crystal	symmetry	theory	volume [A^3/atom]	observed
Cs5P5Se12	P-4	r2SCAN+rVV10	32.9	volume 33.46 Å³/atom (292 K, diffraction)
CrNi9Cu2	P4/mmm	r2SCAN	10.8	-